Computed values

With GFN1-xTB (tight binding), we obtain for 6H-silicon carbide a mh* (harmonic average over directions) of 0.888 m_e. Measurements on it find a hole mass of 1 m_e (6H, p-type, Hall measurements).
With GGA-PBEsol, we obtain for Be3HgS4 (P-43m, no. 215) an aggregate compressional wave velocity VP of 5.607 km/s, a speed of sound (shear waves, polycrystal) of 3.002 km/s and a Debye characteristic temperature from elastic data of 390.6 K.
Calculations on CdZn2S3 (I-4m2) with GLLB-SC yield a mh* (harmonic average over directions) of 0.411 m_e.
With r2SCAN+D3(BJ), we obtain for potassium chloride (external pressure of 4 GPa) a theoretical bandgap of 6.49 eV. As measured, KCl (Fm-3m) at ambient pressure has a band gap of 8.5 eV.
Calculations on niobium monocarbide (P-6m2, no. 187) (lattice fixed to that of MoC) with GGA-PBEsol yield a mean nearest-neighbour distance of 2.181 Å and an average distance from the Nb site to its 6 nearest neighbors of 2.181 Å.
With PBE0@PBE, we obtain for NaI (Fm-3m) a theoretical bandgap of 5.41 eV. In the lab, it shows a band gap of 5.9 eV (at an uncertain temperature).
With LDA, we obtain for ordered CuIn0.5Ga0.5O2 (R-3m, no. 166) (remark: doubtful) a mh* (harmonic average over directions) of 1.112 m_e.
With r²SCAN, we obtain for calcite calcium carbonate (external pressure of 20 GPa) an atomic volume of 10.3 Å³ per atom. In experiments on CaCO3 (R-3c) at ambient pressure, the volume is 12.14 Å³/atom (diffraction).
Calculations on 2H-SnS2 (P-3m1) (+1.5% biaxial strain in the (0001) plane, other dimensions held) with LDA yield a theoretical bandgap of 0.99 eV. In the lab, unstrained SnS2 (2H polytype, hexagonal layered, P-3m1) shows a band gap of 2.25 eV (single crystal, 300 K, FTIR optical absorption).
With r²SCAN, we obtain for Hf2Ge (I4/mcm, no. 140) (+2.4% (001) biaxial strain, out-of-plane dimension fixed) (remark: doubtful: the k-mesh, or the interpolation on it, may be too coarse) an average DOS within approximately ±0.2 eV of the Fermi level of 0.299 states/eV per atom.
Calculations on ordered Cd0.5Zn0.5S (P3m1, no. 156) with GW (G0W0 from PBE) yield a theoretical lowest direct bandgap of 2.420 eV.
Calculations on MgTiS3 (R-3, no. 148) with GGA-PBEsol yield a mh* (harmonic average over directions) of 0.468 m_e.
With vdW-DF-cx, we obtain for zinc blende hafnium carbide a theoretical lowest direct bandgap of 0.203 eV.
With GGA-PBEsol, we obtain for zinc-blende TaN (F-43m) an atomic volume of 13.1 Å³ per atom. When TaN (P6/mmm) is measured, the volume is 11.28 Å³/atom (diffraction).
Calculations on LuCuS2 (P3m1, no. 156) with BLYP yield an atomic volume of 21.0 Å³ per atom. In the lab, LuCuS2 (Pnma) shows a volume of 20.06 Å³/atom (diffraction).
Calculations on wurtzite mercury sulfide with LDA yield a theoretical bandgap of 0.00 eV. In the lab, HgS (red HgS, P3121) shows a band gap of 2.1 eV.